Computed values

tetragonal AgCuZnSiSe4 (space group I-4), under biaxial strain of +0.5% in the (100) plane | HSE06 | wavenumber of the lowest-lying optical phonon at the Brillouin zone centre (negative if imaginary): 51.56 cm^-1
orthorhombic GaAl3PAs3 (space group Amm2), under biaxial strain of -1.5% in the (001) plane | r2SCAN | wavenumber of the lowest-lying optical phonon at the Brillouin zone centre (negative if imaginary): 74.91 cm^-1 | mean phonon thermal conductivity κ_ph at a temperature of 300 K: 48.12 W m⁻¹ K⁻¹ | κ_l,avg (300 K, no isotope scattering): 48.96 W m⁻¹ K⁻¹
Zr3TiAg2Cu2 (space group I4mm) | PBEsol | compression modulus: 127 GPa
cubic copper silicide Cu7Si (space group Fm-3m), ε_[110] = -0.5%, uniaxial | PBEsol (remark: without LO-TO splitting) | highest-frequency Γ mode without LO–TO splitting: 291 cm^-1
Ge2SSe3 (space group Cm) | r2SCAN+D3(BJ) | electron effective mass: 0.53 m_e
monoclinic hafnium zirconium platinum sulfide HfZr2PtS8 (space group C2/m) | HSE06 | calculated smallest valence-to-conduction band gap at the same k-point: 1.515 eV | hole eff. mass (directional harmonic avg.): 0.632 m_e
IrSF (space group P3m1) | optPBE-vdW | wavenumber of the lowest-lying optical phonon at the Brillouin zone centre (negative if imaginary): 212.6 cm^-1
monoclinic SnPbGe7Si (space group Cm) | r2SCAN | atomic volume: 25.2 Å3/atom
tetragonal AuCu2SbS4 (space group I-42m), ε = +2% along [001], all other strain components zero | r2SCAN+SOC | electronic DOS in a window of about ±0.2 eV centered on the Fermi energy: 0.119 states/eV per atom
rhombohedral InGa3P3Sb (space group R3m) | r2SCAN+D4+SOC | formation energy: -0.34 eV atom⁻¹
In5Al3P8 (space group Cm) | BEEF-vdW | atomic volume: 24.3 Å3/atom
orthorhombic Ti5NbC2N4 (space group Amm2) | r2SCAN+SOC (remark: doubtful: it includes the strain energy of another functional's geometry) | formation energy: -1.07 eV atom⁻¹
monoclinic scandium silver sulfide ScAgS2 (space group C2) | TASK | hole eff. mass (directional harmonic avg.): 0.640 m_e
triclinic Ru3As2P10 (space group P1) | PBEsol | compression modulus: 154 GPa
fcc Y (space group Fm-3m) | PBEsol | unit-cell edge length a: 4.973 Å | mass density: 4.801 g/cm³ | average nearest-neighbor distance ⟨d_NN⟩: 3.517 Å | Y–neighbour distance averaged over the 12 closest atoms: 3.517 Å; vs experiment: Y (hcp, P63/mmc): density = 4.47 g/cm³ (293 K)
cubic lanthanum lutetium scandium oxide La6LuScO2 (space group Fm-3m), under biaxial strain of +0.5% in the (001) plane | r2SCAN+D3(BJ) | calculated energy band gap: 0.00 eV
hexagonal scandium copper silicide ScCuSi (space group P6_3/mmc), under biaxial strain of +1.6% in the (0001) plane | r2SCAN | ε_zz (z normal to the (0001) plane): -1.811 %
tetragonal Ga2S2Te (space group I4_1md), ε_[100] = -1.5%, uniaxial | GLLB-SC | calculated energy band gap: 3.46 eV
Mg4RhPd (space group P4/mmm) | PET-OMAD-S (machine-learned potential) | wavenumber of the lowest-lying optical phonon at the Brillouin zone centre (negative if imaginary): 60.79 cm^-1
Sr2GeO4 (space group Ama2), -2% biaxial strain in the (010) plane | PBEsol (remark: without LO-TO splitting) | highest-frequency Γ mode without LO–TO splitting: 740 cm^-1
scheelite-type ScVO4, under biaxial strain of +0.75% in the (001) plane | r2SCAN | static dielectric constant ε_0: 22.8
rhombohedral AlB4N4P (space group R3m) | r2SCAN (remark: without LO-TO splitting) | highest-frequency Γ mode without LO–TO splitting: 1155 cm^-1
cubic Cu-In compound CuIn2 (space group Fm-3m) | SevenNet-l3i5 (machine-learned potential) | formation energy: -0.02 eV atom⁻¹
Au2HPS4 (space group P1) | TASK (remark: doubtful) | electron effective mass: 0.96 m_e
Pb5Sn3Se8 (space group R-3m) | sX-LDA (remark: doubtful: the gap is so narrow that the bands may be crossed or inverted) | calculated energy band gap: 0.06 eV
C15 TiCo2, under biaxial strain of +1% in the (110) plane | PET-MAD-S 1.6 (machine-learned potential) (remark: without LO-TO splitting) | highest-frequency Γ mode without LO–TO splitting: 390 cm^-1
33R-SiC (space group R3m), under biaxial strain of +3% in the (0001) plane, other dimensions fixed | DD-RSH-CAM (remark: doubtful: the result may have an error that comes from the set-up or the analysis) | calculated energy band gap: 3.90 eV; vs experiment: unstrained SiC (33R, R3m): band gap = 3.0 eV
monoclinic Cu2In2STe3 (space group C2) | PBEsol | isotropic shear modulus μ (Hill approximation): 21.88 GPa | E_Hill: 58.06 GPa | highest zone-center phonon frequency of the computed cell: 293.5 cm^-1 | VRH Poisson's ratio: 0.327 | polycrystalline longitudinal sound velocity: 3.793 km/s | isotropic aggregate V_S: 1.924 km/s
rhombohedral niobium silver carbide Nb2AgC (space group R-3m) | optB88-vdW | electronic DOS in a window of about ±0.2 eV centered on the Fermi energy: 0.516 states/eV per atom | mean magnitude of the group velocity on the Fermi surface: 4.310 10⁵ m/s
NbSi2 (space group Cmcm) | PET-OMat-S (machine-learned potential) | atomic volume: 15.1 Å3/atom; vs experiment: NbSi2 (P6222): volume = 14.60 Å³/atom (diffraction)
tetragonal InAl2PAs2 (space group I-4m2), ε_[110] = -3%, uniaxial | r2SCAN | wavenumber of the lowest-lying optical phonon at the Brillouin zone centre (negative if imaginary): 66.37 cm^-1 | mean phonon thermal conductivity κ_ph at a temperature of 300 K: 21.55 W m⁻¹ K⁻¹ | 300 K lattice thermal conductivity (LTC) transverse to the c axis: 25.26 W m⁻¹ K⁻¹ | κ_l,avg (300 K, no isotope scattering): 21.59 W m⁻¹ K⁻¹
SnGe4Pb (space group Imm2), at 3 GPa | HISS | atomic volume: 25.8 Å3/atom